Calculated properties

Q: What does r²SCAN give for K2FeGeTe4 (I-42m, #121)?
A: The V/N is 32.9 Å³ per atom.

Q: What does HSEsol give for Cs2NaP7 (Cm, #8)?
A: The calculated minimum direct band gap is 2.74 eV, the ρ is 2.17 g/cc and the energy relative to the most stable decomposition products is 73 meV atom⁻¹.

Q: What does r²SCAN+rVV10 give for Zr6CCl14 (Cmce, #64)?
A: The ρ is 3.47 g/cc, the energy relative to the most stable decomposition products is -93 meV atom⁻¹ and the cohesive energy Ec is 5.09 eV atom⁻¹.

Task: estimate the r²SCAN result for BaNi2V2O8 (R-3).
Answer: magnetic moment 0.00 Bohr magnetons per atom

Q: What does r²SCAN give for ordered Ba0.5Ca0.5HfO3 (I-42m, #121)?
A: The formation energy per atom is -3.60 eV atom⁻¹.

Q: What does r²SCAN+rVV10 give for MgGaBiTe (Pmm2)?
A: The V/N is 32.5 Å³ per atom.

Task: estimate the r²SCAN+U result for FeV3O9 (Pnma).
Answer: ρ 2.28 g/cc and energy relative to the most stable decomposition products 50 meV atom⁻¹

Q: What does r²SCAN+U give for LiFe2F6 (P1, #1)?
A: The V/N is 11.4 Å³ per atom.
Experimentally, LiFe2F6 (P42nm) has a volume of 11.34 Å³/atom (diffraction).

Q: What does r²SCAN give for Th2RhAuPb2 (P63mc)?
A: The formation energy per atom is -0.70 eV atom⁻¹.

Q: What does GGA-PBE give for LaCrOSe2 (Pnma)?
A: The V/N is 19.6 Å³ per atom.

Q: What does r²SCAN0 give for CsPF6 (cesium hexafluorophosphate) (Fm-3m, #225)?
A: The magnetic moment is 0.00 Bohr magnetons per atom.

Q: What does r²SCAN+U give for KCrHfO4 (Pm, #6)?
A: The V/N is 14.9 Å³ per atom.

Q: What does DD-RSH-CAM with spin-orbit coupling give for ordered RaI0.5Br1.5 (Pmn21, #31)?
A: The calculated DD-RSH-CAM Eg(min. direct) − Eg(fundamental) is 0.00 eV.

Q: What does r²SCAN+U give for LiHg2TiF6 (P-1, #2)?
A: The magnetic moment is 0.00 Bohr magnetons per atom.

Q: What does HSE give for Lu2HgF8 (Ama2)?
A: The formation energy per atom is -3.47 eV atom⁻¹.

Task: estimate the r²SCAN+U result for Cs3V2Cl9 (P63/mmc, #194).
Answer: V/N 30.0 Å³ per atom

Task: estimate the r²SCAN+rVV10 result for Na4Ti11O24 (Amm2, #38).
Answer: V/N 12.6 Å³ per atom

Q: What does GGA-PBE give for AgCl3 (C2, #5)?
A: The formation energy per atom is -0.26 eV atom⁻¹.

Q: What does HSE give for ordered Ba0.5Sr0.5HCl (P4/nmm, #129)?
A: The V/N is 21.6 Å³ per atom.

Task: estimate the HSE result for Sr2AuTaO6 (I4/m, #87).
Answer: calculated electronic band gap 2.08 eV

Q: What does r²SCAN+rVV10 give for H4POCl (Cm)?
A: The magnetic moment is 0.00 Bohr magnetons per atom.

Task: estimate the r²SCAN result for CoTc2O8 (C2/c).
Answer: maximum spin polarization of the current over all directions 0.0 %, maximum altermagnetic splitting ΔE_max 0.00 eV, avg. altermagnetic splitting ΔE_avg 0.000 eV and energy gain of the most stable altermagnetic configuration over the lowest non-altermagnetic one -13.5 meV per magnetic atom

Task: estimate the GGA-PBE result for cubic zinc indium sulfide (Fd-3m, #227).
Answer: ρ 4.53 g/cc, energy relative to the most stable decomposition products 17 meV atom⁻¹ and cohesive energy Ec 3.19 eV atom⁻¹
In the lab, it shows a density of 4.74 g/cm³ (spinel, prepared at 40 kbar and 670 K, quenched).

Task: estimate the r²SCAN result for Fe2NiRh (P4/mmm, #123).
Answer: V/N 12.5 Å³ per atom

Task: estimate the r²SCAN+rVV10 result for LiH5TeO6 (P1) (no spin).
Answer: formation energy per atom -1.24 eV atom⁻¹

Task: estimate the r²SCAN0 result for Li2GeO3 (C2/m).
Answer: calculated minimum direct band gap 8.25 eV and ρ 4.56 g/cc
Measurements on Li2GeO3 (Cmc21) find an optical gap of 6.0 eV and a density of 3.5 g/cm³ (single crystal, 293 K, ultrasonic velocity).

Q: What does PBEsol against the same mixture give for K2NaIF2 (P4/mmm, #123) (compare: mixture)?
A: The formation energy with respect to competing phases (PBEsol) is 24 meV atom⁻¹.

Task: estimate the GGA-PBE result for quadruple perovskite AgCu3V4O12.
Answer: magnetic moment 0.00 Bohr magnetons per atom

Task: estimate the r²SCAN+U result for NiCo3GeO8 (R3m).
Answer: maximum local magnetic moment 1.22 μB and Fermi-level spin polarization magnitude 100 %

Q: What does a learned potential, which relaxed it where DFT didn't give for LaAlIrO6 (Cm, #8)?
A: The volume V from ML-potential-only geometry optimization is 11.83 Å³ per atom, the MLIP formation energy of the MLIP-relaxed structure is -2.175 eV atom⁻¹ and the E_hull (ML potential only, no DFT relaxation) is 214 meV atom⁻¹.

Task: estimate the r²SCAN, harmonic result for RbKSrWO5 (P4/nmm, #129).
Answer: min ω_opt(Γ) (r2SCAN, < 0 if imaginary) 54 cm-1, largest vibrational wavenumber at the Brillouin-zone centre (r2SCAN, LO shift omitted) 871 cm-1, min. cell-doubling phonon freq. (r2SCAN, imaginary as negative) -25 cm-1, largest imaginary phonon frequency (r2SCAN, given as negative, 0 if none) -25 cm-1 and ω_max (r2SCAN) 887 cm-1

Q: What does r²SCAN give for MgP2 (P21/c)?
A: The ρ is 2.11 g/cc, the energy relative to the most stable decomposition products is 95 meV atom⁻¹ and the cohesive energy Ec is 3.27 eV atom⁻¹.